| crystal | symmetry | system | functional | remark | result | experiment |
|---|---|---|---|---|---|---|
| rorisite (CaFCl) | P4/nmm | under biaxial strain of -1.2% in the (001) plane | mBEEF | - | calculated VBM–CBM gap 6.63 eV | - |
| wurtzite InP | P63mc | under biaxial strain of -1.6% in the (10-10) plane | HSE06 | - | calculated VBM–CBM gap 1.56 eV | InP (P63mc): band gap 1.42 eV (nanostructure, 300 K, photoluminescence) |
| Sr8NbRuO12 | R-3 | - | r2SCAN | - | magnetic moment 0.05 Bohr magnetons per atom | - |
| monoclinic NiGeF4 | C2/c | - | HSE06 | - | magnetic moment 0.33 Bohr magnetons per atom | - |
| monoclinic Pb2Cd2SSe3 | Cm | - | LDA | - | calculated VBM–CBM gap 0.38 eV | - |
| monoclinic In5AlAs6 | Pm | - | r2SCAN | - | V/N 27.4 Å3/atom | - |
| tetragonal Ba2SrGaO | P4/mmm | - | r2SCAN | - | second-order elastic constant C33 70.46 GPa; second-order elastic constant C44 24.12 GPa; Voigt-Reuss-Hill Poisson ratio ν_VRH 0.254; polycrystalline P-wave velocity 3.688 km/s; shear sound speed (polycrystalline) 2.118 km/s; Debye temperature ΘD from the average sound velocity 224.6 K | - |
| CuPtNi2Al2 | Amm2 | +1.6% uniaxial strain along [001] | EAM (force field) | - | V/N 13.3 Å3/atom | - |
| monoclinic TaW2Ti4Nb2 | C2/m | - | PBEsol | - | E_f 0.00 eV per atom | - |
| PbI2 | - | sheet, +1% biaxial strain in its plane | r2SCAN | - | directionally averaged hole effective mass (harmonic mean) 1.361 m0; E_strained − E_unstrained 0.695 meV atom⁻¹; average in-plane stress σ2D (+ tensile, − compressive) 0.192 N/m | - |
| monoclinic Lu2C3N6 | C2/m | - | HSE06 | - | mean distance between the lutetium site and the 7 closest atoms 2.391 angstrom | - |
| weberite-type Na2NiCrF7 | - | - | PBEsol | - | magnetic moment 0.45 Bohr magnetons per atom | - |
| orthorhombic PdSi | - | uniaxial strain ∥ [010]: +2.25% | revTPSS | - | density of electronic states g(E) within roughly 0.2 eV on either side of the Fermi level 0.233 states/eV per atom | - |
| orthorhombic Ni3Al5 | Cmmm | - | SevenNet-0 (machine-learned potential) | - | V/N 12.9 Å3/atom | - |
| trigonal MgGeZnSe3 | P3m1 | - | HSE06 | - | E_f -0.68 eV per atom | - |
| Cl | Pbca | at 8 GPa | r2SCAN+D3(BJ) | doubtful | conduction-band effective mass 0.87 m0 | - |
| orthorhombic CaV2O4 | Cmcm | - | r2SCAN | not the ground state; doubtful | E_f -2.72 eV per atom | - |
| tetragonal Ca3Fe2O5F2 | I4/mmm | - | WC | doubtful: it includes the strain energy of another functional's geometry | E_f -2.70 eV per atom | - |
| tetragonal K2LaNb5O15 | P4/mbm | under biaxial strain of -2.4% in the (001) plane | PBEsol | - | V/N 12.9 Å3/atom | - |
| VSi | P213 | - | PET-OMat-S (machine-learned potential) | - | V/N 13.4 Å3/atom | - |
| TeO2Br2 | P4/mmm | - | r2SCAN | - | calculated VBM–CBM gap 0.00 eV | - |
| Cu5Ni | P4/mmm | - | TM | - | density of electronic states g(E) within roughly 0.2 eV on either side of the Fermi level 0.458 states/eV per atom | - |
| ε-Bi2O3 | - | - | r2SCAN | - | median energy of optical excitations 6.360 eV | - |
| monoclinic MoW6 | C2/m | at p = 12 GPa | r2SCAN | - | calculated VBM–CBM gap 0.00 eV | - |